Calculated properties

- CePtIn2 (Cmcm): DFT (PBEsol) calculated band gap 0.0 eV
- Rb2LiSbF6 (Fm-3m): HSE06 hybrid DFT calculated band gap 5.4 eV
- Mn3Fe3PtCo (P4mm), +1.5% biaxial strain in the (001) plane: PBEsol+DMFT calculated band gap 0.0 eV
- Y2As (P4/nmm): HSE06 hybrid DFT calculated band gap 0.0 eV
- K2LiMnH6 (P-3m1): MS-B86bl calculated band gap 0.8 eV
- barium zincate (P4/nmm): MS2 calculated band gap 2.1 eV
- LaPt4CuGa2 (C2/m): DFT (PBEsol) (remark: doubtful: it relaxed to a cell whose proportions differ from the given one's by over 8%) calculated band gap 0.0 eV
- Cs2RuCl5Br (I4mm), -0.75% uniaxial strain along [100]: r2SCAN meta-GGA calculated band gap 0.0 eV
- RbVBr3 (P6_3/mmc), ε_[1-100] = +1.5%, uniaxial: PBEsol0 calculated band gap 3.9 eV
- Cd2InTaO6 (R3), on the lattice of Mn2InTaO6: r2SCAN meta-GGA calculated band gap 3.1 eV
- KTlI2 (R-3m): DD-RSH-CAM calculated band gap 4.6 eV
- KCO2H (Cmcm): HSE06 hybrid DFT calculated band gap 6.2 eV
- Sc2Y2GaN5 (R-3m): GW (G₀W₀@HSE06) calculated band gap 1.2 eV
- InZnVF6 (P312), spin-paired calculation: HSE06 hybrid DFT calculated band gap 2.0 eV
- CsHgNO3Cl2 (P63/mmc): HSE06 hybrid DFT (remark: doubtful: it relaxed to a cell whose proportions differ from the given one's by over 8%) calculated band gap 4.7 eV [expt.: band gap 3.1 eV]
- Sn2ZrS3Te3 (P3m1), ε_[11-20] = +1.6%, uniaxial: HSE06 hybrid DFT calculated band gap 0.0 eV